DFT results

## AuVO3 [R-3]
SCAN results
E_form: -1.5 eV/atom

## tetragonal manganese nitride (MnN) [I4/mmm], +1% biaxial strain in the (100) plane
mBEEF results
D(E) averaged from about 0.4 eV below to about 0.4 eV above E_F: 0.301 states/eV per atom
largest on-site spin moment: 3.489 μB
observed: unstrained MnN (θ, tetragonally distorted rocksalt, I4/mmm): ordered moment = 3.3 μB (for Mn, 298 K, neutron powder diffraction)

## cubic Mn-Ru-Fe-Al compound MnRuFeAl [F-43m]
LDA results
remark: not the ground state
net spin moment: 0.5 μB per atom

## rhombohedral Zn2SbMn3O8 [R-3m]
GGA-PBEsol results
remark: not the ground state
D(E) averaged from about 0.4 eV below to about 0.4 eV above E_F: 0.276 states/eV per atom
electron spin polarization in an energy window around E_F: 74.45 %
isotropic shear modulus μ (Hill approximation): 52.30 GPa
polycrystalline Young's modulus (Hill): 140.8 GPa
elastic stiffness constant C11: 222.1 GPa
elastic stiffness constant C12: 118.6 GPa

## orthorhombic VSnS3Se [Ima2], +2% biaxial strain in the (001) plane, other dimensions held
r²SCAN results
D(E) averaged from about 0.4 eV below to about 0.4 eV above E_F: 0.465 states/eV per atom
electron spin polarization in an energy window around E_F: 64.28 %
largest on-site spin moment: 1.253 μB
strain energy per atom: 5.104 meV/atom
mean in-plane stress (negative in compression): 1.752 GPa

## monoclinic Ga3B2N4Sb [Cm]
r²SCAN results
D_calc: 4.707 g cm⁻³
avg. NN distance r_NN: 1.787 Å
lattice parameter a: 13.59 Å
b-axis lattice constant: 2.768 Å
c-axis lattice parameter: 10.16 Å
conventional-cell β: 131.0 deg

## Lu3O4At [P4/mmm]
HSE results
calculated smallest direct gap: 2.758 eV
median optical transition energy: 8.342 eV

## double perovskite Ba2FeMoO6 [Fm-3m]
HSE results
remark: doubtful
largest on-site spin moment: 4.028 μB
observed: ordered moment = 4.1 μB (for Fe, give or take 0.1, at 10 K, by neutron diffraction, on a powder)

## Zr4HfMoN6 [C2/m]
HSE results
E_form: -1.3 eV/atom

## tetragonal aluminum sulfide (Al2S3) [I41md]
TASK results
reciprocal of the direction-averaged inverse hole effective mass: 0.922 m_0

## GdVO4 [I41/amd], +1% uniaxial strain along [110]
r²SCAN results
conduction-band effective mass: 1.09 m_0

## tetragonal Ta-Ti compound Ta5Ti3 [P4/mmm]
PET-OMAD-S (machine-learned potential) results
E_form: 0.1 eV/atom